DFT results

WSiC2 [P3m1], +2.25% biaxial strain in the (0001) plane by PET-OMat-S (machine-learned potential) (remark: without LO-TO splitting) → highest phonon wavenumber at q = 0 (without LO–TO splitting) 714 cm^-1
L10 NiFe [#123], under uniaxial strain of -0.75% in the [001] direction by DFT-PBE → electronic density of states near the Fermi level (within about 0.2 eV) 0.634 states/eV per atom, mean Fermi velocity ⟨vF⟩ 4.580 10⁵ m/s, electron spin polarization in an energy window around EF -48.64 %, highest spin moment of any atom 2.689 μB, total energy per atom referenced to zero strain 0.503 meV/atom, axial stress under uniaxial loading (tensile positive) -1.570 GPa [lab value: unstrained NiFe (alloy, Fm-3m): ordered moment 2.6 μB (for Fe, neutron diffuse scattering)]
rutile MgF2 [#136] by PBEsol+D3(BJ)-ATM → static εr 5.3 [lab value: static permittivity 5.5]
monoclinic Pd2GeSi [#11] by DFT-PBEsol → formation energy per atom -0.56 eV per atom
HfZrN2 [P2/m] by DFT-PBE → calculated E_gap 0.00 eV
orthorhombic Pb2ZrSnO6 [#38] by DFT-PBEsol → relative energy E_rel (reference: Imm2 ordering) 16.33 meV/atom
cubic Cu [#225] by rSCAN → electronic density of states near the Fermi level (within about 0.2 eV) 0.283 states/eV per atom, mean Fermi velocity ⟨vF⟩ 11.56 10⁵ m/s
cubic Au3Ni [#221], in the unit cell of Pt3Ni by DFT-PBE → calculated E_gap 0.00 eV
orthorhombic Sn2Si3 [#44] by GFN1-xTB (tight binding) → volume per atom 25.7 Å^3/atom
rhombohedral CsGeI3, +0.5% isotropic strain within the (11-20) plane by HSE06@PBE → calculated E_gap 1.08 eV [lab value: unstrained CsGeI3 (R3m): band gap 1.6 eV]
Ti2MnFe [P4/mmm] by LDA (VWN) → total magnetic moment per atom 0.07 μB per atom
rhombohedral Zn4SSe3 [#160] by MACE-MPA-0+D3(BJ) (machine-learned potential) → formation energy per atom -0.72 eV per atom
orthorhombic NiP2 [#58] by SCAN → electronic density of states near the Fermi level (within about 0.2 eV) 0.204 states/eV per atom
monoclinic PbGeSi4N8 [#6] by DFT-PBE → bulk modulus B 155 GPa
L12 CuPt3 [#221], shear strain of +3.6% between the [110] and [001] directions by DFT (LDA) → electronic density of states near the Fermi level (within about 0.2 eV) 0.777 states/eV per atom, mean Fermi velocity ⟨vF⟩ 4.145 10⁵ m/s, total energy per atom referenced to zero strain 7.005 meV/atom
CsCl-type ZrRu by DFT (LDA) → electronic density of states near the Fermi level (within about 0.2 eV) 0.312 states/eV per atom, mean Fermi velocity ⟨vF⟩ 7.099 10⁵ m/s
Li2NbSbO6 [R3], R3 order with 77% unlike pairs by DFT (LDA) → crystallographic density Dx 5.194 g/cc, nearest-neighbor distance averaged over all atoms 1.932 Å, lattice constant a 5.089 Å, lattice parameter c 27.76 Å
InGaAlAs3 [Imm2] by revPBE+D4+SOC → volume per atom 24.3 Å^3/atom
HfZrCl8 [P2], +1.5% biaxial strain in the (001) plane, other dimensions held by r²SCAN+D3(BJ) → total energy per atom referenced to zero strain 0.802 meV/atom, average in-plane normal stress (+ tensile, − compressive) 0.539 GPa
monoclinic CrTaTe4 [#10] by rev-vdW-DF2 → volume per atom 26.6 Å^3/atom
monoclinic YSc2InN4 [#8] by DFT-PBEsol → hole effective mass (harmonic mean over directions) 0.410 m₀
WSe3 [P4/ncc] by HSE06@PBE → calculated minimum vertical band gap 0.937 eV
rhombohedral Zn3InScO6 [#160] by DFT-r2SCAN → CBM effective mass 0.31 m₀
4H-ZnS [#186], initial space group P63mc, form 2 by PBE+D3(BJ) (remark: doubtful: it includes the strain energy of another functional's geometry) → formation energy per atom -0.88 eV per atom [lab value: ZnS (zincblende, F-43m): formation enthalpy -206 kJ/mol, or -1.068 eV/atom (298.15 K)]